Relaxed structures from a DFT study of Se on F's site in CaF2 (Fm-3m)

They can include metastable forms and reference structures, such as a clean host or a free molecule. Learned potentials proposed many of the starting structures, and made any amorphous part.

A periodic cell (Ca20F39Se, charge -1), relaxed in r2SCAN with forces of up to 0.12 eV/Å left:
60
Lattice="-2.7192 5.4383 8.1575 8.1575 5.4383 2.7192 -8.1575 5.4383 -2.7192" pbc="T T T"
Se -6.799 6.803 -1.367
F -4.035 4.041 -1.338
Ca -2.694 2.69 -0.005
Ca -2.747 8.129 -0.001
Ca -5.313 5.299 0.119
F -1.365 6.795 1.319
F -1.41 9.483 1.335
F -3.999 3.994 1.431
F -1.378 4.118 1.371
F 1.352 4.285 1.361
F -4.065 6.775 1.399
F 1.361 6.801 1.357
F 4.086 6.792 1.392
F 1.352 9.318 1.352
F -4.102 9.496 1.352
F -6.79 6.816 1.596
Ca 2.698 5.443 2.716
Ca -2.717 5.467 2.729
Ca -5.451 8.173 2.739
Ca -0.002 8.158 2.695
Ca -2.741 10.867 2.706
Ca -0.121 2.869 2.838
F -1.375 6.831 3.98
F 1.337 4.116 4.123
F -4.08 6.809 4.078
F 1.323 6.805 4.081
F 3.984 6.771 4.088
F 6.555 6.781 4.08
F -9.535 9.488 4.056
F -6.802 9.544 4.099
F -4.079 9.519 4.076
F -1.356 9.546 4.054
F 1.375 9.482 4.091
F -4.077 12.229 4.076
F -1.396 12.268 4.088
F -1.432 4.169 4.153
Ca 2.734 8.134 5.431
Ca -2.707 8.174 5.414
Ca -5.417 10.864 5.449
Ca -0.002 10.912 5.408
Ca -2.732 13.573 5.437
Ca 0.004 5.471 5.46
F -1.349 6.834 6.549
F -1.336 9.563 6.749
F 1.435 9.607 6.711
F -4.088 6.772 6.757
F 1.403 6.827 6.783
F -4.056 9.494 6.798
F 4.08 9.519 6.796
F -6.557 12.211 6.799
F -3.985 12.211 6.781
F -1.324 12.248 6.789
F 1.371 12.269 6.889
Ca 0.118 8.303 8.021
Ca 2.716 10.905 8.141
Ca -2.699 10.884 8.153
Ca 0 13.597 8.175
F 3.997 9.433 9.441
F 1.373 9.554 9.495
Ca 5.311 10.732 10.758

A periodic cell (Ca20F39Se, charge +1), relaxed in r2SCAN with forces of up to 0.21 eV/Å left:
60
Lattice="-2.7192 5.4383 8.1575 8.1575 5.4383 2.7192 -8.1575 5.4383 -2.7192" pbc="T T T"
Se -6.801 6.788 -1.397
Ca -2.679 2.651 -0.032
Ca -5.205 5.16 0.031
Ca -2.763 8.086 0.039
Ca -0.238 10.594 -0.041
F -6.833 6.774 0.701
F -1.419 4.159 1.331
F -3.973 3.974 1.424
F 1.355 4.24 1.367
F 4.135 4.154 1.391
F -4.168 6.731 1.401
F -1.387 6.792 1.447
F 1.358 6.797 1.361
F 1.358 9.326 1.362
F -1.44 9.428 1.399
F -4.111 9.505 1.353
Ca 2.7 5.462 2.72
Ca -5.409 8.235 2.715
Ca -2.753 10.881 2.714
Ca -0.237 2.986 2.763
Ca -2.751 5.497 2.78
Ca 0.006 8.125 2.763
F 4.015 6.78 4.046
F 1.285 4.049 4.128
F 1.333 6.773 4.114
F 6.615 6.762 4.072
F -4.076 6.871 4.085
F -9.57 9.517 4.077
F -4.074 9.533 4.085
F -1.365 9.549 4.065
F 1.411 9.522 4.083
F -6.79 9.552 4.099
F -4.077 12.234 4.08
F -1.345 12.316 4.069
F -1.441 4.204 4.163
F -1.355 6.839 4.299
Ca -0.024 10.888 5.346
Ca 2.749 8.131 5.433
Ca -2.746 13.568 5.44
Ca 0.024 5.448 5.531
Ca -2.736 8.223 5.461
Ca -5.399 10.877 5.452
F 1.358 12.28 6.57
F 1.444 9.644 6.711
F -4.006 6.725 6.767
F 1.356 6.877 6.815
F -6.716 9.424 6.759
F -4.04 9.499 6.812
F -1.28 9.502 6.757
F 4.079 9.53 6.798
F -6.616 12.19 6.821
F -4.014 12.218 6.83
F -1.332 12.213 6.766
F -1.333 6.786 7.367
Ca 0.24 8.425 8.106
Ca 2.75 10.936 8.096
Ca -0.007 13.564 8.117
Ca -2.701 10.901 8.16
F 3.967 9.405 9.449
F 1.381 12.227 9.428

A periodic cell (Ca20F39Se, atomic moments summing to 0.7 μB), relaxed in r2SCAN with forces of up to 0.23 eV/Å left:
60
Lattice="-2.7192 5.4383 8.1575 8.1575 5.4383 2.7192 -8.1575 5.4383 -2.7192" pbc="T T T"
Se -6.81 6.81 -1.36
Ca -2.684 2.665 -0.013
Ca -2.756 8.102 0.012
Ca -5.245 5.226 0.099
F -6.799 6.837 1.337
F -4.114 9.485 1.344
F -3.969 3.978 1.436
F -1.383 4.118 1.364
F 1.358 4.245 1.359
F -4.091 6.749 1.398
F -1.368 6.784 1.372
F 1.359 6.802 1.36
F 1.358 9.35 1.359
F -1.419 9.445 1.362
Ca 2.703 5.455 2.722
Ca 0.001 8.14 2.728
Ca -5.459 8.171 2.706
Ca -2.754 10.853 2.712
Ca -0.164 2.935 2.847
Ca -2.721 5.48 2.759
F 1.312 4.131 4.131
F 6.614 6.736 4.059
F -4.079 6.828 4.078
F -1.362 6.832 4.106
F 1.331 6.804 4.106
F 4.015 6.769 4.073
F -9.557 9.498 4.078
F -6.808 9.547 4.095
F -4.08 9.497 4.077
F -1.351 9.549 4.06
F 1.399 9.495 4.08
F -4.08 12.215 4.078
F -1.393 12.292 4.06
F -1.438 4.189 4.185
Ca 2.75 8.127 5.437
Ca -2.699 8.172 5.448
Ca -5.405 10.851 5.446
Ca 0.009 10.934 5.355
Ca -2.749 13.565 5.439
Ca -0.009 5.496 5.517
F -1.312 9.573 6.742
F 1.442 9.631 6.686
F -4.066 6.749 6.762
F -1.356 6.839 6.818
F 1.394 6.853 6.819
F -6.738 9.44 6.795
F -4.043 9.485 6.811
F 4.08 9.52 6.799
F -6.614 12.164 6.826
F -4.014 12.209 6.802
F -1.329 12.244 6.77
F 1.361 12.271 6.769
Ca 0.165 8.382 8.019
Ca 2.722 10.918 8.116
Ca -2.909 16.109 8.064
Ca -2.702 10.894 8.15
Ca -0.001 13.578 8.151
F 3.973 9.42 9.444
F 1.384 9.554 9.509
F 1.369 12.218 9.502

A periodic cell (Ca20F39Se, charge +2, atomic moments summing to 0.8 μB), relaxed in r2SCAN with forces of up to 0.16 eV/Å left:
60
Lattice="-2.7192 5.4383 8.1575 8.1575 5.4383 2.7192 -8.1575 5.4383 -2.7192" pbc="T T T"
F -3.953 6.557 -1.311
Se -5.719 7.883 -0.298
Ca -2.644 2.632 -0.036
Ca -5.221 5.067 0.043
Ca -2.671 8.073 0.091
F -6.886 6.709 0.843
F -1.449 4.15 1.309
F -4.029 9.572 1.35
F 1.385 9.722 1.333
F 3.741 3.709 1.432
F -3.968 3.933 1.428
F 1.213 4.267 1.389
F -4.129 6.663 1.443
F -1.353 6.797 1.431
F 1.36 6.933 1.374
F -1.347 9.488 1.358
Ca -5.378 8.264 2.745
Ca -2.674 10.89 2.709
Ca -0.331 2.946 2.774
Ca -2.731 5.476 2.779
Ca 2.656 5.545 2.777
Ca 0.006 8.186 2.755
F 4.145 6.779 4.048
F 1.351 6.808 4.129
F 7.001 6.807 4.063
F -4.078 6.86 4.071
F -9.583 9.47 4.085
F -6.797 9.532 4.099
F -4.027 9.534 4.057
F 1.409 9.508 4.118
F -1.341 9.553 4.063
F -4.058 12.214 4.074
F -1.373 12.309 4.088
F 1.211 4.069 4.168
F -1.485 4.174 4.176
F -1.339 6.841 4.158
Ca -2.733 8.176 5.423
Ca -5.373 10.814 5.415
Ca -0.036 10.901 5.381
Ca -0.043 5.441 5.504
Ca 2.777 8.113 5.455
Ca -2.792 13.588 5.465
F 1.369 12.275 6.587
F -4.081 6.758 6.744
F -1.377 9.554 6.736
F 1.393 6.78 6.793
F -6.727 9.295 6.763
F -4.048 9.501 6.8
F 4.056 9.521 6.804
F 1.382 9.583 6.761
F -4.084 12.25 6.812
F -1.358 12.221 6.777
F -1.424 6.753 6.936
Ca 0.013 8.197 7.776
Ca 2.742 10.935 8.04
Ca -2.754 10.947 8.13
Ca -0.001 13.563 8.097
Ca -2.839 16.189 8.064
F 1.33 12.034 9.438
F 3.857 9.493 9.5

A periodic cell (Ca20F39Se, charge +5), relaxed in r2SCAN with forces of up to 0.12 eV/Å left:
60
Lattice="-2.7192 5.4383 8.1575 8.1575 5.4383 2.7192 -8.1575 5.4383 -2.7192" pbc="T T T"
F -4.973 6.79 -1.337
Ca -2.596 2.708 -0.093
Se -5.554 8.035 -0.071
Ca -5.366 4.856 0.036
Ca -2.483 8.307 0.126
F -6.817 6.751 0.33
F -4.432 6.846 1.159
F -1.307 4.189 1.315
F -4.167 9.472 1.315
F 1.335 9.465 1.34
F 1.37 3.143 1.379
F -3.918 4.034 1.414
F 1.324 6.63 1.387
F -1.458 6.856 1.427
F -1.31 9.569 1.44
F 3.805 3.848 1.456
Ca -0.521 2.797 2.767
Ca -2.669 5.462 2.806
Ca 2.849 5.772 2.779
Ca -0.013 8.111 2.808
Ca -2.644 10.888 2.779
Ca -5.354 8.281 3.008
F 1.421 3.711 3.848
F -4.024 6.849 4.007
F 6.922 6.788 4.025
F -6.815 9.565 4.02
F 4.234 6.841 4.088
F -9.562 9.518 4.094
F -1.328 9.51 4.135
F -3.99 9.562 4.098
F -4 12.232 4.102
F -1.38 4.164 4.185
F 1.416 6.719 4.17
F -1.33 6.813 4.177
F 1.359 9.475 4.172
F -1.328 12.23 4.155
Ca -5.358 10.832 5.37
Ca -0.061 5.488 5.543
Ca 2.849 8.14 5.501
Ca -2.684 8.18 5.47
Ca -0.093 10.858 5.493
Ca -2.788 13.624 5.495
F 1.338 12.287 6.585
F -4.033 6.799 6.732
F -6.726 9.475 6.701
F 1.46 6.797 6.849
F 4.129 9.548 6.815
F -4.05 9.553 6.761
F 1.465 9.632 6.765
F -4.353 12.293 6.824
F -1.463 12.262 6.803
F -1.396 9.608 6.893
F -1.352 6.802 6.953
Ca 0.104 8.258 7.696
Ca -2.862 11.01 8.077
Ca 2.803 10.973 8.052
Ca -0.049 13.559 8.072
F 1.393 12.211 9.416
F 3.959 9.572 9.516
Ca 5.387 10.813 10.803

A periodic cell (Ca20F39Se, charge +4, atomic moments summing to 0.8 μB), relaxed in r2SCAN:
60
Lattice="-2.7192 5.4383 8.1575 8.1575 5.4383 2.7192 -8.1575 5.4383 -2.7192" pbc="T T T"
F -4.825 6.714 -1.309
Ca -2.632 2.659 -0.076
Se -5.574 8.012 -0.119
Ca -5.318 4.882 0.097
Ca -2.518 8.197 0.177
F -6.794 6.688 0.511
F 1.283 4.038 1.308
F -1.44 4.179 1.284
F -4.205 6.68 1.291
F 1.354 9.587 1.345
F 1.348 6.845 1.375
F -4.102 9.511 1.354
F -1.319 9.544 1.429
F 3.864 3.758 1.528
F -3.957 3.915 1.461
F -1.366 6.808 1.464
Ca -0.41 2.878 2.684
Ca 2.746 5.691 2.723
Ca -2.707 5.451 2.786
Ca -0.01 8.143 2.803
Ca -2.661 10.907 2.751
Ca -5.306 8.248 2.943
F 1.49 3.713 3.872
F 6.956 6.794 4.022
F -6.797 9.565 3.996
F -4.024 6.834 4.054
F 4.172 6.781 4.057
F -9.571 9.507 4.079
F -1.341 9.543 4.084
F -4 9.562 4.103
F -4.032 12.212 4.108
F -1.312 12.299 4.093
F -1.347 4.172 4.158
F 1.378 6.688 4.179
F -1.342 6.832 4.191
F 1.361 9.446 4.195
Ca -5.38 10.824 5.397
Ca -0.074 10.889 5.428
Ca 2.792 8.096 5.525
Ca -2.709 8.185 5.459
Ca -2.778 13.597 5.473
Ca -0.08 5.507 5.566
F 1.357 12.285 6.57
F -4.056 6.767 6.739
F -6.73 9.429 6.718
F -1.41 9.61 6.747
F -4.064 9.522 6.787
F 4.107 9.523 6.822
F 1.408 9.623 6.802
F -4.3 12.248 6.842
F -1.43 12.249 6.791
F 1.384 6.831 6.914
F -1.4 6.809 7.011
Ca -0.015 8.323 7.799
Ca -2.792 10.949 8.121
Ca 2.792 10.942 8.057
Ca -0.03 13.578 8.068
Ca -2.811 16.208 8.078
F 1.366 12.147 9.399
F 3.921 9.507 9.521

A periodic cell (Ca20F39Se, charge +2, atomic moments summing to 0.8 μB), relaxed in r2SCAN with forces of up to 0.27 eV/Å left:
60
Lattice="-2.7192 5.4383 8.1575 8.1575 5.4383 2.7192 -8.1575 5.4383 -2.7192" pbc="T T T"
F -4.112 4.024 -1.306
F -4.173 6.599 -1.229
Ca -0.283 10.647 -0.061
Ca -2.683 2.684 -0.015
Ca -0.095 5.51 -0.012
Ca -2.796 8.128 0.051
Ca -5.407 5.186 0.264
F -6.84 6.773 1.067
F -1.385 4.099 1.335
F 1.313 4.109 1.318
F -4.137 9.52 1.337
F -4.002 3.988 1.441
F 4.109 4.134 1.384
F -4.131 6.739 1.381
F -1.407 6.796 1.398
F 1.33 6.833 1.365
F -1.476 9.438 1.37
F 1.229 9.598 1.446
Ca -0.088 2.824 2.714
Ca 2.71 5.493 2.74
Ca -5.467 8.181 2.665
Ca -2.747 10.874 2.699
Ca -2.721 5.443 2.757
Ca -0.049 8.121 2.761
F 1.326 4.067 4.035
F -4.092 6.846 4.037
F 4.134 6.791 4.049
F 6.981 6.764 4.048
F -4.102 9.515 4.036
F -6.797 9.599 4.043
F -1.381 9.553 4.028
F -1.438 12.309 4.012
F -1.383 4.101 4.092
F 1.376 6.764 4.137
F 1.304 9.421 4.137
F -9.606 9.514 4.071
F -4.144 12.193 4.072
F -1.369 6.808 4.182
Ca -0.054 11.018 5.283
Ca 0 5.385 5.381
Ca 2.767 8.148 5.446
Ca -2.779 8.213 5.366
Ca -5.397 10.799 5.418
Ca -2.787 13.572 5.419
Se -8.441 11.77 5.73
F -1.456 9.643 6.638
F 1.477 9.817 6.611
F 1.287 12.363 6.69
F -4.057 6.781 6.77
F -4.1 9.5 6.785
F 4.082 9.528 6.815
F -4.205 12.227 6.801
F -1.416 12.258 6.786
F -1.472 6.696 6.908
F 1.29 7.11 6.872
Ca 0.08 8.897 7.957
Ca 2.763 10.988 8.1
Ca -0.04 13.623 8.142
F 3.941 9.431 9.456
F 1.341 12.231 9.456

A periodic cell (Ca20F39Se, charge +1), relaxed in r2SCAN with forces of up to 0.13 eV/Å left:
60
Lattice="-2.7192 5.4383 8.1575 8.1575 5.4383 2.7192 -8.1575 5.4383 -2.7192" pbc="T T T"
Se -6.598 6.777 -1.391
F -4.475 6.777 -1.351
F -4.012 4.061 -1.286
Ca -2.587 2.693 -0.036
Ca -2.769 8.13 0.005
Ca -5.325 5.146 0.256
F -0.539 1.378 1.294
F 1.394 4.238 1.333
F -1.358 6.807 1.322
F 1.398 6.777 1.347
F 1.37 9.344 1.336
F -1.377 9.55 1.276
F -3.933 3.919 1.444
F -1.313 4.05 1.39
F -4.053 6.702 1.359
F -4.066 9.461 1.356
F -6.786 6.825 1.512
Ca -2.664 5.437 2.741
Ca 2.799 5.453 2.698
Ca 0.033 8.116 2.685
Ca -2.694 10.768 2.748
Ca -5.414 8.139 2.751
Ca 0.034 2.963 2.919
F -1.289 6.797 4.008
F -9.439 9.422 3.997
F -1.317 9.503 4.034
F -1.363 12.277 3.95
F 1.448 4.155 4.147
F 4.355 6.73 4.062
F -4.033 6.784 4.073
F 1.49 6.791 4.082
F 1.361 9.417 4.119
F -6.778 9.523 4.109
F -4.06 9.486 4.083
F -4.054 12.145 4.075
F -1.361 4.157 4.159
Ca -2.681 8.14 5.397
Ca -5.447 10.813 5.427
Ca -0.005 10.934 5.374
Ca -2.725 13.526 5.388
Ca 0.071 5.489 5.462
Ca 2.824 8.079 5.455
F -1.332 6.816 6.612
F -1.367 9.6 6.695
F 1.49 9.631 6.652
F -4.033 6.71 6.811
F 1.42 6.863 6.846
F -4.034 9.48 6.779
F 4.13 9.485 6.79
F -4.229 12.187 6.787
F -1.397 12.229 6.753
F 1.368 12.243 6.844
Ca 0.098 8.453 7.879
Ca -2.709 16.037 7.914
Ca -2.723 10.899 8.145
Ca 2.768 10.889 8.118
Ca 0.033 13.554 8.161
F 4.041 9.38 9.424
F 1.403 9.506 9.448
F 1.432 12.241 9.529

A periodic cell (Ca20F39Se, charge +1), relaxed in r2SCAN with forces of up to 0.24 eV/Å left:
60
Lattice="-2.7192 5.4383 8.1575 8.1575 5.4383 2.7192 -8.1575 5.4383 -2.7192" pbc="T T T"
F -4.177 4.018 -1.308
F -6.822 5.269 -1.347
Ca -2.725 2.691 0.015
Ca 0 5.404 0.022
Ca -2.729 8.131 -0.006
Ca -5.229 5.462 0.185
F 1.361 4.014 1.349
F -1.279 9.45 1.309
F -4.099 9.498 1.317
Se 1.359 1.895 1.364
F -3.972 4.058 1.417
F -1.364 6.745 1.361
F 4.072 6.749 1.359
F -4.019 6.846 1.439
F 1.353 6.899 1.363
F -1.349 4.066 1.487
F -6.822 6.74 1.491
Ca 2.708 5.409 2.699
Ca -0.052 8.096 2.747
Ca -5.458 8.156 2.722
Ca -2.761 10.8 2.716
Ca -2.722 5.459 2.794
Ca -0.36 2.796 3.094
F 1.441 9.429 3.874
F 4.04 6.743 4.039
F 1.286 4.052 4.089
F 1.331 6.735 4.059
F 6.632 6.726 4.117
F -4.084 6.798 4.081
F -1.357 6.801 4.066
F -6.816 9.492 4.099
F -4.088 9.469 4.084
F -1.355 9.491 4.057
F -4.088 12.186 4.082
F -1.501 12.163 4.193
F -9.617 9.417 4.306
F -1.517 4.171 4.354
Ca 2.801 8.103 5.341
Ca -2.707 8.156 5.439
Ca -0.027 10.85 5.393
Ca 0.018 5.42 5.484
Ca -5.409 10.801 5.451
Ca -2.81 13.539 5.54
F 1.507 9.606 6.539
F -1.36 6.723 6.666
F 1.483 6.732 6.697
F -4.156 6.848 6.722
F -1.287 9.477 6.785
F 4.074 9.459 6.798
F -6.65 12.168 6.765
F -4.055 12.18 6.845
F -1.341 12.163 6.823
F 1.347 12.239 6.809
F -4.075 9.495 6.851
Ca 0.353 8.239 7.817
Ca 2.71 10.899 8.086
Ca 0.042 13.528 8.134
F 1.346 9.511 9.406
F 3.956 9.49 9.456
Ca 5.203 10.894 10.687

A periodic cell (Ca20F39Se, charge -1), relaxed in r2SCAN with forces of up to 0.18 eV/Å left:
60
Lattice="-2.7192 5.4383 8.1575 8.1575 5.4383 2.7192 -8.1575 5.4383 -2.7192" pbc="T T T"
Se -6.675 6.771 -1.463
F -4.097 3.97 -1.293
F -3.736 6.533 -1.063
Ca -2.686 2.685 0.016
Ca -0.015 5.501 0.019
Ca -0.206 10.687 0.016
Ca -2.773 8.142 0.051
Ca -5.281 5.335 0.186
F -1.377 6.799 1.339
F 1.2 9.29 1.299
F -1.363 4.102 1.384
F 1.348 4.286 1.354
F 1.374 6.801 1.405
F 4.11 6.758 1.411
F -4.127 9.523 1.377
F -1.484 9.456 1.435
F -3.98 3.995 1.468
F -4.088 6.81 1.518
F -6.798 6.874 1.556
Ca 2.704 5.447 2.739
Ca -0.044 2.841 2.806
Ca -2.71 5.457 2.76
Ca -0.022 8.145 2.76
Ca -5.465 8.206 2.781
Ca -2.764 10.891 2.751
F -1.407 6.82 3.993
F 1.343 4.144 4.138
F -1.38 4.158 4.143
F 6.602 6.742 4.088
F -4.093 6.836 4.13
F 1.331 6.827 4.143
F 3.995 6.79 4.109
F 1.377 9.504 4.088
F -9.576 9.618 4.059
F -6.82 9.583 4.132
F -4.098 9.552 4.099
F -1.358 9.567 4.09
F -4.063 12.257 4.094
F -1.388 12.295 4.079
Ca -2.736 8.22 5.423
Ca -0.009 10.976 5.401
Ca -2.717 13.627 5.445
Ca 0.009 5.503 5.501
Ca 2.736 8.156 5.47
Ca -5.425 10.88 5.487
F -1.126 7.139 6.455
F -1.407 9.728 6.741
F 1.441 9.686 6.686
F -4.016 6.769 6.793
F -4.093 9.506 6.827
F 4.086 9.548 6.832
F -3.963 12.246 6.765
F -1.317 12.346 6.8
F 1.458 6.896 6.913
F 1.367 12.309 6.902
Ca 0.042 8.454 7.949
Ca 2.73 10.921 8.171
Ca -0.023 13.633 8.196
F 3.973 9.437 9.492
F 1.368 9.508 9.497

A periodic cell (Ca20F39Se, charge +3), relaxed in r2SCAN with forces of up to 0.11 eV/Å left:
60
Lattice="-2.7192 5.4383 8.1575 8.1575 5.4383 2.7192 -8.1575 5.4383 -2.7192" pbc="T T T"
F -4.681 6.645 -1.299
Se -5.649 7.925 -0.188
Ca -2.643 2.638 -0.067
Ca -5.266 4.91 0.161
Ca -2.631 8.153 0.2
F -6.777 6.625 0.762
F -1.437 4.16 1.274
F 1.287 4.337 1.264
F -4.046 6.553 1.394
F 1.387 7.005 1.383
F -1.324 9.515 1.405
F -4.036 9.572 1.407
F 1.38 9.719 1.361
F -3.942 3.847 1.493
F 3.801 3.76 1.516
F -1.326 6.81 1.46
Ca -0.344 2.882 2.655
Ca 2.703 5.652 2.685
Ca -2.677 10.901 2.733
Ca -2.674 5.431 2.801
Ca -5.274 8.201 2.818
Ca -0.005 8.171 2.79
F 1.479 3.772 3.81
F 4.146 6.769 4.04
F 6.958 6.788 4.023
F -6.781 9.548 3.953
F -4.028 6.819 4.073
F -9.58 9.506 4.078
F -4.033 9.538 4.1
F -1.346 9.56 4.067
F -4.051 12.194 4.113
F -1.332 12.318 4.072
F -1.326 4.148 4.16
F 1.366 6.68 4.178
F -1.336 6.84 4.191
F 1.372 9.415 4.203
Ca -2.729 8.188 5.443
Ca -5.415 10.812 5.396
Ca -0.052 10.909 5.399
Ca 2.768 8.07 5.53
Ca -2.79 13.589 5.474
Ca -0.073 5.504 5.559
F 1.373 12.288 6.572
F -4.064 6.759 6.739
F -6.731 9.405 6.735
F -1.425 9.619 6.696
F -4.075 9.524 6.787
F 4.101 9.508 6.831
F 1.378 9.611 6.81
F -4.314 12.253 6.83
F -1.412 12.261 6.78
F 1.343 6.84 6.922
F -1.421 6.807 6.997
Ca -0.082 8.345 7.846
Ca 2.773 10.928 8.055
Ca -2.801 10.984 8.108
Ca -0.002 13.601 8.06
Ca -2.828 16.194 8.077
F 1.369 12.135 9.389
F 3.886 9.487 9.533

A periodic cell (Ca20F39Se, charge +2, atomic moments summing to 0.8 μB), relaxed in r2SCAN with forces of up to 0.30 eV/Å left:
60
Lattice="-2.7192 5.4383 8.1575 8.1575 5.4383 2.7192 -8.1575 5.4383 -2.7192" pbc="T T T"
Se -6.812 6.78 -1.413
F -4.206 6.77 -1.346
Ca -2.621 2.639 -0.037
Ca -0.023 5.481 0.01
Ca -2.825 8.074 0.044
Ca -5.225 5.069 0.092
F -6.842 6.763 0.59
F -1.417 4.156 1.334
F -3.945 3.932 1.44
F 1.36 4.221 1.369
F 4.135 4.16 1.394
F -4.214 6.707 1.393
F 1.358 6.796 1.363
F 1.358 9.343 1.364
F -1.454 9.416 1.383
F -4.106 9.511 1.36
F -1.409 6.797 1.452
Ca 2.741 5.486 2.72
Ca -5.398 8.25 2.741
Ca -2.705 10.89 2.711
Ca -0.212 3.061 2.811
Ca -2.767 5.498 2.781
Ca -0.004 8.105 2.775
F 4.154 6.769 4.041
F -1.368 9.555 4.048
F 1.313 4.058 4.143
F 1.39 6.768 4.114
F 6.922 6.77 4.072
F -4.077 6.886 4.084
F -9.544 9.494 4.06
F 1.383 9.505 4.102
F -6.791 9.562 4.119
F -4.074 9.565 4.086
F -4.077 12.215 4.079
F -1.32 12.344 4.055
F -1.448 4.238 4.183
F -1.332 6.854 4.321
Ca 2.769 8.119 5.446
Ca -2.751 8.239 5.435
Ca -0.048 10.896 5.356
Ca -2.762 13.55 5.424
Ca 0.043 5.46 5.527
Ca -5.443 10.885 5.456
F 1.329 12.3 6.546
F -1.312 9.51 6.744
F 1.457 9.685 6.688
F -3.959 6.698 6.776
F 1.338 6.908 6.83
F -6.705 9.42 6.779
F -4.047 9.504 6.808
F 4.081 9.527 6.799
F -4.152 12.206 6.843
F -1.392 12.207 6.772
F -1.318 6.772 7.45
Ca 0.225 8.514 8.055
Ca 2.766 10.939 8.096
Ca 0.005 13.543 8.111
Ca -2.944 15.935 8.061
F 3.939 9.358 9.429
F 1.406 12.234 9.427

A periodic cell (Ca39F77Se, charge -1), relaxed in r2SCAN:
117
Lattice="-8.1575 5.4383 8.1575 -8.1575 -8.1575 5.4383 8.1575 5.4383 8.1575" pbc="T T T"
F -1.414 -1.408 1.341
Ca -2.733 0.01 2.72
F -3.986 -3.981 3.984
F -4.084 -1.329 4.087
F -1.35 -1.347 4.067
F -4.092 1.38 4.086
F -1.409 1.39 4.126
F 1.363 1.353 4.325
Ca -5.309 -5.307 5.295
Ca -2.689 -2.685 5.429
Ca -5.439 0.019 5.44
Ca 0.003 0.005 5.444
Ca 2.711 2.716 5.448
Ca -2.751 2.729 5.473
Se -6.791 -6.793 6.79
F -4.033 -4.035 6.765
F -6.803 -3.827 6.803
F -1.358 -1.351 6.798
F -6.791 -1.255 6.795
F -4.069 -1.343 6.791
F -6.8 1.393 6.791
F -4.082 1.358 6.807
F -1.371 1.364 6.813
F -6.829 4.06 6.753
F -4.09 4.089 6.811
F -1.357 4.072 6.825
F 1.346 4.082 6.814
F 4.052 4.079 6.802
F 1.35 1.361 6.897
Ca -5.441 -2.712 8.15
Ca -8.146 0.001 8.158
Ca -2.72 0 8.156
Ca -5.443 2.715 8.164
Ca -0.001 2.717 8.171
Ca -2.706 5.438 8.168
Ca -8.289 -5.307 8.286
F -4.09 -4.088 9.503
F -6.798 -1.386 9.524
F -4.08 -1.358 9.508
F -1.371 -1.366 9.497
F -9.509 -1.342 9.514
F -6.791 1.261 9.523
F -4.07 1.342 9.52
F -1.361 1.35 9.514
F -9.519 1.357 9.506
F 1.36 1.368 9.542
F -6.81 3.833 9.505
F -4.035 4.027 9.547
F -1.345 4.067 9.534
F 1.357 4.087 9.516
F 4.067 4.083 9.507
F -9.609 -3.99 9.61
F -6.824 -4.049 9.565
Ca -2.751 -2.728 10.842
Ca -8.157 -2.7 10.906
Ca -10.847 0.006 10.852
Ca -5.438 -0.015 10.874
Ca 0.003 -0.005 10.867
Ca -8.151 2.708 10.875
Ca -2.689 2.685 10.884
Ca 2.718 2.753 10.855
Ca 0.009 5.44 10.874
Ca -5.301 5.314 11.008
F -9.502 -1.351 12.235
F -6.796 -1.359 12.244
F -4.09 -1.378 12.226
F -1.4 -1.392 12.185
F -12.179 -1.335 12.199
F -6.784 1.341 12.24
F -4.081 1.332 12.231
F -1.35 1.346 12.244
F -9.496 1.356 12.24
F 1.381 1.417 12.206
F -1.339 4.082 12.235
F 1.373 4.102 12.231
F -1.347 6.791 12.235
F 1.359 6.8 12.232
F -6.772 4.032 12.262
F -3.987 3.985 12.325
F -4.03 6.776 12.284
Ca -5.448 -2.715 13.596
Ca -8.147 0 13.599
Ca -2.728 -0.011 13.596
Ca -5.438 2.689 13.614
Ca 0.006 2.731 13.598
Ca -2.691 5.432 13.621
Ca -0.002 8.142 13.567
F -1.603 -1.37 14.948
F -9.503 1.368 14.938
F -6.797 4.069 14.924
F -1.456 9.427 14.863
F -11.985 -1.371 14.967
F -9.422 -1.36 14.955
F -6.796 -1.358 14.956
F -4.171 -1.357 14.957
F -6.799 1.352 14.957
F -4.088 1.36 14.963
F -1.408 1.398 14.98
F -4.088 4.082 14.975
F -1.358 4.079 14.964
F -4.081 6.785 14.957
F -1.354 6.78 14.96
Ca -0.143 10.741 16.197
Ca -10.866 -0.001 16.306
Ca -5.448 -0.001 16.316
Ca -8.159 2.721 16.298
Ca -2.747 2.744 16.322
Ca -5.452 5.438 16.315
Ca -2.751 8.131 16.309
F -9.516 1.367 17.648
F -6.808 4.075 17.572
F -6.811 1.358 17.656
F -4.102 1.361 17.673
F -4.078 4.091 17.673
F -4.09 6.795 17.657
Ca -5.444 2.724 19.026
F -6.769 4.111 20.139
